Simulation summary

With DFT (LDA), we obtain for an isolated sheet of NbS2Cl2 (C2/m, monoclinic) (layer count 1) (remark: doubtful: it includes the strain energy of another functional's geometry) a ΔE_f of -1.2 eV per atom.

Measurements on Te (hexagonal, P3121) find a work function of 4.95 eV. Calculations on the (0001) Te surface (P3121, trigonal) (d_slab = 10.0 Å) with hybrid DFT (HSE06) yield a work function φ of 4.8 eV.

With DFT-PBE, we obtain for Rh2CoFeSc2 (C2/m, monoclinic) an average volume per atom of 15 A^3/atom.

Calculations on a tellurium-on-selenium substitution (TeSe) (next to 3 Zr) in MoZrSe4 (P-6m2, hexagonal) (1 out of 16) with r2SCAN+rVV10 (remark: doubtful: the average over energy may be far from the value at the Fermi level itself, and can even change the other way) yield a DOS near E_F (about ±0.4 eV) of 0.207 states/eV per atom.

Calculations on a neutral Al vacancy in Mg2InAl3O8 (R-3m) (28-atom cell) with DFT-PBEsol yield a theoretical widest band gap in the vicinity of the Fermi level of 2.957 eV and a theoretical energy gap between occupied and unoccupied states of 0.000 eV.

With DFT-PBE, we obtain for Mg6SnZnO8 (C2/m) an orientationally averaged electronic relative permittivity ε_r,∞ of 4.545 and a n_∞ (orientational average) of 2.132.

With DFT-PBE, we obtain for LaScAlGaO6 (R3) (remark: doubtful) an average electron effective mass of 2.87 m₀.

Calculations on an isolated sheet of Bi2MnTe4 (R-3m, rhombohedral) (layer count 1) with PBE+D3(BJ) yield an orientationally averaged effective hole mass (harmonic average) of 0.421 m₀ and a largest local magnetic moment (spin contribution) of 4.171 μ_B.

With SCAN, we obtain for the (110) surface of AlGaAs2 (P4/mmm) (13.4 Å film) a DOS near E_F (about ±0.2 eV) of 0.550 states/eV per atom.

With HSE06@PBE, we obtain for an isolated sheet of GeO (P4/nmm, tetragonal) (layer count 1) a theoretical band-gap energy of 3.3 eV.

With PET-OMat-S (machine-learned potential), we obtain for the (110) L10 ZnNi surface (d_slab = 7.7 Å) a γ_surf of 1.6 J m⁻².

With PET-MAD-S 1.6 (machine-learned potential), we obtain for a neutral antimony monovacancy (VSb) in Al4PBi2Sb (P3m1, trigonal) (32-atom simulation cell, with respect to the elemental phases) a defect formation enthalpy ΔH_f of 3.4 eV.

Calculations on a neutral molybdenum monovacancy (VMo) (next to 3 Se and 3 Te) in Mo2Se3Te (P3m1, trigonal) (24-atom simulation cell, with respect to the elemental phases) with r2SCAN+rVV10 (remark: doubtful: it includes the strain energy of another functional's geometry) yield a defect formation enthalpy ΔH_f of 4.0 eV.

Calculations on the (001) R-MnO2 surface (d_slab = 4.6 Å) with DFT-PBEsol (remark: not the ground state) yield a magnetization M of 1.0 μ_B/atom.

With DFT (r2SCAN), we obtain for a cadmium-on-gold substitution (CdAu) in Al7Au3Lu (R-3c, rhombohedral) (1 out of 12) a substitution energy of 2.0 eV.

With MACE-MPA-0 (machine-learned potential), we obtain for Ni3Sn2Sb2 (C2/m) a Hill shear modulus of 41.06 GPa and a Hill-averaged Young's modulus of 108.1 GPa.

Calculations on a sheet of ZrSnSeS3 with DFT (LDA) yield an alloy formation energy referenced to the corresponding ZrSnSe4 and ZrSnS4 sheets of 2.730 meV atom⁻¹.

Calculations on an isolated sheet of BN (P-6m2, hexagonal) (layer count 1) with rVV10 yield a cleavage energy of 0.4 J m⁻².

With DFT (LDA), we obtain for the (110) NiPtSi2 surface (P4mm, tetragonal) (d_slab = 6.9 Å) (remark: doubtful: it includes the strain energy of another functional's geometry) a γ_surf of 1.1 J m⁻².

In the lab, GaSb (P63mc) shows a band gap of 0.84 eV (nanostructure, monochromated valence EELS onset). Calculations on the (10-10) wurtzite GaSb surface (P63mc, hexagonal) (d_slab = 3.8 Å) with DFT (r2SCAN) yield a theoretical band-gap energy of 1.5 eV.

Calculations on the (001) NaCl-type ThSb surface (d_slab = 18.9 Å) with DFT (r2SCAN) yield a DOS near E_F (about ±0.2 eV) of 0.751 states/eV per atom.

Experimentally, CuO (C2/c) has a work function of 5.34 eV (photoemission). With DFT-PBEsol, we obtain for the (101) CuO surface (P42/mmc, tetragonal) (d_slab = 10.3 Å) a work function φ of 5.7 eV.

Calculations on Sn2GeN4 (P21/m, monoclinic) with DFT-PBEsol yield an average electron effective mass of 0.13 m₀.

With r2SCAN+D3(BJ), we obtain for an iodine-on-selenium substitution (ISe) (site 2 of 2) in Al4TeSe2S (P3m1, trigonal) (1 out of 8) (remark: doubtful: it includes the strain energy of another functional's geometry) a substitution energy of 1.4 eV.